DFT results

compound, space group, method, volume per atom [Å³ per atom], observed
tetragonal HgS4SnZn2, #111, PET-OMat-S (machine-learned potential), 25.0, -
scheelite-type cesium pertechnetate, -, PBEsol, 20.8, -
SrPd3Ga, P4/nmm, PBEsol, 19.2, -
orthorhombic Ag2SSnTe2, #36, PET-OMat-S (machine-learned potential), 30.9, -
triclinic Al3As3GaIn2P3, #1, PET-OMAD-S+D3(BJ) (machine-learned potential), 22.5, -
orthorhombic Fe6Ga4Ge5Si3, #38, r²SCAN, 13.1, -
orthorhombic ordered Cd0.5Zn0.5S, #31, MACE-MPA-0 (machine-learned potential), 23.0, -
CaCu2SiSe4, I222, PET-OMat-S+D3(BJ) (machine-learned potential), 20.8, -
orthorhombic Au2Nb2Ta, #69, PBEsol, 17.3, -
AgCrSnSe4, Imma, PBEsol, 23.1, -
triclinic Al3As5In3P, #1, HSE06, 25.0, -
monoclinic Ba2HfLi2S5, #12, PBEsol, 22.5, -
monoclinic Hg3Mg2S6Se4Zn5, #5, PBEsol, 22.9, -
tetragonal Pb8S2Se5Te, #139, HSE06, 29.4, -
orthorhombic Nb2PbSn3, #43, PET-MAD-S 1.6 (machine-learned potential), 22.9, -
hexagonal MgYZn, #189, PET-OMAD-S (machine-learned potential), 21.9, -
Ti7Sn4, R-3m, PBEsol, 18.4, -
AlGaTeSe4, I-4, r²SCAN+D3(BJ), 25.6, -
Ca2RuCoSn4, Pm, MACE-MPA-0 (machine-learned potential), 21.9, -
cubic Al3Mo4Nb8Ta, #221, PET-OMat-S (machine-learned potential), 17.2, -
LiY3, P63/mmc, PBEsol, 28.6, -
half-Heusler PtSbTm, -, PBEsol, 23.1, -
hexagonal Ga2Gd, #191, PET-OMat-S (machine-learned potential), 21.6, volume 21.30 Å³/atom (diffraction)
orthorhombic Co3Ni5, #65, PBEsol, 10.4, -